DFT results

[EAM (force field)] monoclinic Co₅Pd₂Ni₅ (space group C2/m), -3% biaxial strain in the (010) plane: volume per atom = 11.5 A^3/atom
[rev-vdW-DF2] monoclinic WPt₃Se₈ (space group C2/m): volume per atom = 21.3 A^3/atom
[GGA-PBEsol] monoclinic TiCu₅Au₄ (space group C2/m): volume per atom = 14.2 A^3/atom
[GGA-PBEsol] rhombohedral NaRhS₂ (space group R3̄m): volume per atom = 17.4 A^3/atom
[LDA] Pb4SSe2Te (space group I-42m): volume per atom = 38.5 A^3/atom
[r²SCAN] trigonal TiMoCo (space group P3m1): volume per atom = 14.5 A^3/atom
[HSE] tetragonal Y₂Pt₂In (space group P4/mbm), +1.5% biaxial strain in the (001) plane: volume per atom = 22.3 A^3/atom
[GGA-PBEsol] tetragonal Cd₄S₂SeTe (space group P4̄m2): volume per atom = 27.9 A^3/atom
[HSE06+D3] monoclinic C₂P₂O₆Te₂ (space group C2/c), at 6 GPa: volume per atom = 12.6 A^3/atom
[r²SCAN] orthorhombic NiPt₃Se₄ (space group Fmmm): volume per atom = 20.9 A^3/atom
[GGA-PBEsol] monoclinic In₂GaSb₃ (space group C2/m), Immm order: volume per atom = 26.0 A^3/atom
[GGA-PBEsol] tetragonal CuCr₂S₄ (space group I4₁/amd), -1% biaxial strain in the (001) plane: volume per atom = 16.1 A^3/atom [measured: unstrained CuCr2S4 (Fd-3m): volume = 16.91 Å³/atom (diffraction)]
[r²SCAN] orthorhombic Cu₃SbSe₄ (space group Amm2): volume per atom = 21.8 A^3/atom [measured: Cu3SbSe4 (I-42m): volume = 22.59 Å³/atom (diffraction)]
[GGA-PBEsol] Pb6Cd2TeSSe6 (space group I4mm): volume per atom = 27.2 A^3/atom
[GGA-PBEsol] rhombohedral SrCoNi₃O₈ (space group R3̄m): volume per atom = 12.1 A^3/atom
[GGA-PBEsol] tetragonal Fe₉Co₂Pd (space group P4/mmm): volume per atom = 11.4 A^3/atom
[PET-OMat-S (machine-learned potential)] orthorhombic TbPtC₂ (space group Amm2), +1% uniaxial strain along [100]: volume per atom = 14.0 A^3/atom
[r²SCAN] InGa3BSb5 (space group R3m): volume per atom = 27.9 A^3/atom
[HSE] tetragonal Au₅Cu₃ (space group I4mm): volume per atom = 15.6 A^3/atom
[GGA-PBEsol] MnFe2Zn (space group P4/mmm): volume per atom = 11.1 A^3/atom
[GGA-PBEsol] SnC12Si (space group R3m): volume per atom = 7.5 A^3/atom
[LDA] Nb5Mn3 (space group P4/mmm): volume per atom = 14.5 A^3/atom
[r2SCAN+D3(BJ)] trigonal Hf₄S₂Se₅Te (space group P3m1): volume per atom = 25.0 A^3/atom
[PET-OMat-S+D3(BJ) (machine-learned potential)] wurtzite ZnO, -1.2% biaxial strain in the (10-10) plane: volume per atom = 12.0 A^3/atom [measured: unstrained ZnO (P63mc): volume = 11.90 Å³/atom (293 K, diffraction)]